With r2SCAN, we obtain for CsSnI3 (I4/mcm, #140) a mean atomic volume of 48 Å3/atom. As measured, CsSnI3 (Pnma) has a volume of 43.59 Å³/atom (300 K, diffraction).
With PBEsol, we obtain for InGa3P3Sb (Pm, #6) (+6.75% shear strain between [010] and [100]) a frequency of the lowest Γ-point optical mode (negative values denote imaginary frequencies) of 44.11 cm⁻¹.
Calculations on Fe2Ta2TeSe5 (Pm, #6) with r2SCAN+D3(BJ) (remark: not the ground state) yield a net magnetic moment μ of 0.6 μ_B/atom.
With HISS, we obtain for wolframite-type MgMoO4 (P2/c, #13) (-3.6% biaxial strain in the (001) plane) a theoretical bandgap of 4.7 eV. As measured, MgMoO4 (C2/m) has an optical gap of 4.97 eV (the energy at which the edge's Urbach tails converge, from 100 to 500 K, by optical absorption, on a single crystal).
Calculations on Mo3Ag (P2/m, #10) with EAM (force field) yield a frequency of the lowest Γ-point optical mode (negative values denote imaginary frequencies) of 88.98 cm⁻¹.
Calculations on ordered Ba0.375Sr0.625Ge2 (Pm, #6) with PBEsol yield a mass per unit volume of 5.111 g/cm³, an average nearest-neighbor distance of 2.795 Å, an a of 8.930 Å, a lattice parameter b of 6.585 Å, a lattice parameter c of 11.12 Å and an interaxial angle β in the conventional cell of 90.19 degrees.
Calculations on ordered TiIn0.5Al0.5 (I-4m2, #119) with r2SCAN yield an E_f of -0.3 eV/atom.
With PBEsol, we obtain for NaScAs2O7 (C2, #5) a frequency of the lowest Γ-point optical mode (negative values denote imaginary frequencies) of 30.75 cm⁻¹, an ε_∞ (isotropic average) of 3.400 and a mean long-wavelength refractive index of 1.844.
Calculations on Zr2Ir3Cd2 (R-3m, #166) (+2.4% uniaxial strain along [1-100]) with r2SCAN yield a mean density of states in a window of roughly ±0.2 eV centred on E_F of 0.478 states/eV per atom, a strain energy E_s of 4.899 meV per atom and a σ_uniaxial (tensile > 0) of 3.360 GPa.
With vdW-DF3-opt1, we obtain for HfSnGe2O8 (Pmmm, #47) a harmonic average of the effective mass of holes over crystal directions of 1.514 m0.
Calculations on FrBe2BO3F2 (R32, #155) (-2% biaxial strain in the (0001) plane) with HSE06 yield a theoretical bandgap of 7.2 eV.
With MACE-MPA-0 (machine-learned potential), we obtain for Lu4O (Pm-3m, #221) a v_L (polycrystal) of 3.058 km/s, a polycrystalline shear wave velocity of 1.628 km/s and a θ_D^el of 191.0 K.
Calculations on Ba2As2O7 (Imma, #74) with PBEsol yield an E_f of -1.9 eV/atom.
With PBEsol, we obtain for Ag2CuGeTe4 (I-42m, #121) a bulk modulus K of 53 GPa.
Calculations on SrBi2O4 (C2/m) (+1% uniaxial strain along [001]) with PET-MAD-S 1.6+D3(BJ) (machine-learned potential) (remark: without LO-TO splitting) yield a highest-frequency Γ mode without LO–TO splitting of 678 cm⁻¹.
Calculations on V7Cr (I4/mmm) (+3% biaxial strain in the (001) plane) with HSE06 yield a frequency of the lowest Γ-point optical mode (negative values denote imaginary frequencies) of 132.2 cm⁻¹.
With r2SCAN, we obtain for ScPtPd2 (P4/mmm) (at 15 GPa) (remark: without LO-TO splitting) a highest-frequency Γ mode without LO–TO splitting of 252 cm⁻¹.
With r2SCAN+D3(BJ)-ATM, we obtain for ScZn2SbO6 (R3, #146) a static dielectric constant κ of 18.
Calculations on In5GaAl2O12 (P1, #1) (+3% biaxial strain in the (100) plane, other dimensions held) with HSE06 yield a theoretical bandgap of 2.9 eV.
Calculations on MgCd4SeTe4 (Imm2, #44) with PBEsol yield a frequency of the lowest Γ-point optical mode (negative values denote imaginary frequencies) of 29.41 cm⁻¹.
Calculations on Pb3CaTe4 (Cmmm) with PBEsol yield an E_f of -0.7 eV/atom.
With LMBJ, we obtain for AlGaTe3 (Cc, #9) a harmonic average of the effective mass of holes over crystal directions of 0.692 m0.
Calculations on InAlTe3 (P2_1/m, #11) (+3.6% shear strain between [010] and [001]) with r2SCAN+D3(BJ) yield a frequency of the lowest Γ-point optical mode (negative values denote imaginary frequencies) of 20.24 cm⁻¹.
With HSE06, we obtain for wurtzite CdTe a mean atomic volume of 35 Å3/atom. Measurements on CdTe (F-43m) find a volume of 34.01 Å³/atom (diffraction).
Calculations on MoSiGe (P3_212, #153) (+1.5% biaxial strain in the (0001) plane) with PBEsol (remark: without LO-TO splitting) yield a highest-frequency Γ mode without LO–TO splitting of 358 cm⁻¹.
Calculations on MgIrCuGa (F-43m, #216) with RPA@r2SCAN yield an E_f of -0.3 eV/atom.
With HISS, we obtain for Cd3ZnSe3Te (Pm, #6) a theoretical bandgap of 2.0 eV.
With PET-OMat-S (machine-learned potential), we obtain for CaCoMnGe2 (I-4m2) (+1.5% biaxial strain in the (001) plane) a mean atomic volume of 17 Å3/atom.
With MGGAC, we obtain for Ga4BAs5 (I-4m2) a theoretical lowest direct bandgap of 1.320 eV.
With HSE06, we obtain for Ni6AgSb (P-6m2) (on the lattice of Ni6InSb) a theoretical bandgap of 0.0 eV.
With r2SCAN, we obtain for CdIn2GeN4 (I-42m, #121) a harmonic average of the effective mass of holes over crystal directions of 0.161 m0.
Calculations on Pb2SnSeTe2 (Imm2) with PET-OMat-S (machine-learned potential) yield an E_f of -0.4 eV/atom.